First-principles data

According to r2SCAN+U, Fe7(AsO4)6 in P-1, No. 2 has a largest atomic moment of 3.95 μB, a magnetisation of 0.00 T and a lead of parallel spins over the best other order of -22 meV per magnetic atom.

At the r2SCAN+rVV10 level, Os4GeSi3 in R3, No. 146 shows a shear modulus of 86 GPa and a Young's modulus of 228 GPa.

According to r2SCAN, La2Rh3B2 in Cmcm, No. 63 (NM calculation) has a density of 8.33 g/cm³, a cohesive energy of 5.87 eV/atom and a states at Fermi level of 0.48 per eV per atom.

At the HSE06 level, LuOBr in P4/nmm, No. 129 shows a calculated least direct gap of 5.49 eV.

According to r2SCAN+U, FeOF in P-6m2, No. 187 has an energy of formation of -2.02 eV/atom.

At the PBE level, Sr2AuP2 in P63/mmc, No. 194 shows an energy of formation of -0.94 eV/atom.

At the PBE level, LiSr2IO6 in Fm-3m shows an energy of formation of -1.80 eV/atom.

At the r2SCAN+rVV10 level, LiPH3Cl in Pc, No. 7 shows a calculated excess of a free layer's least direct gap over its band gap of 0.16 eV, a depth of a free layer's highest filled level below the vacuum's of 6.34 eV, a step in the vacuum level across a free layer of 0.00 eV, a calculated excess of a free layer's band gap over the crystal's of 0.47 eV and a net moment of a free layer of 0 μB per nm².

At the r2SCAN+D4 level, C5H2NCl5 in P1 shows a net moment of 0.00 μB/atom.

According to r2SCAN+rVV10, Cs2TcI6 in P-3m1, No. 164 has a density of 5.05 g/cm³, an energy above competing phases of 37 meV/atom and a cohesive energy of 2.84 eV/atom.

According to PBEsol+DMFT at 600 K with a fixed double counting, paramagnetic, CoVCl6 in C2, No. 5 (double counting: fixed, kelvin: 600) has a paramagnet's largest lasting local moment along one axis by DMFT of 2.6 μB and a largest instantaneous local moment along one axis by DMFT of 2.68 μB.

According to r2SCAN+rVV10, CsSrCl3 in Imma, No. 74 has an energy of formation of -2.69 eV/atom.

According to HSE06, Na3Li5F8 in F222, No. 22 has a calculated least direct gap of 9.89 eV.

At the r2SCAN level, GdLuO3 in Cm shows a volume of 13.7 Å³/atom.

According to r2SCAN, ReNiB in Pnma, No. 62 (NM calculation) has a bulk modulus of 343 GPa.

At the r2SCAN level, LiMoF4 in Cmmm, No. 65 shows a density of 4.27 g/cm³, an energy above competing phases of -1 meV/atom and a cohesive energy of 4.58 eV/atom.

According to r2SCAN, Eu2HfO5 in Imm2 has an energy of formation of -3.39 eV/atom.

At the r2SCAN level, delafossite AgScO2 shows an energy of formation of -2.51 eV/atom.

As measured, Na3CrF6 (P21/c) has a volume of 12.39 Å³/atom (diffraction). At the r2SCAN+U level, cryolite-type Na3CrF6 shows a volume of 12.1 Å³/atom.

At the r2SCAN+rVV10 level, delta-NH4Br shows a net moment of 0.00 μB/atom.

According to the Bethe-Salpeter equation (on r2SCAN's bands, from HSE06's gap), NbSiS2Br6 in P-1, No. 2 (gap: HSE06) has a photon energy of the first bright exciton (counted from HSE06's gap) of 2.62 eV.

According to r2SCAN+rVV10, Au2TcI6 in R-3, No. 148 has a largest atomic moment of 2.15 μB, a magnetisation of 0.00 T and a lead of parallel spins over the best other order of -28.1 meV per magnetic atom.

According to r2SCAN, Nb5Si3B in P63/mcm, No. 193 has a density of 6.99 g/cm³, an energy above competing phases of -16 meV/atom, a cohesive energy of 6.57 eV/atom and a states at Fermi level of 0.46 per eV per atom.

At the r2SCAN level, Ca2EuSbN in P4/mmm, No. 123 shows an energy of formation of -1.26 eV/atom.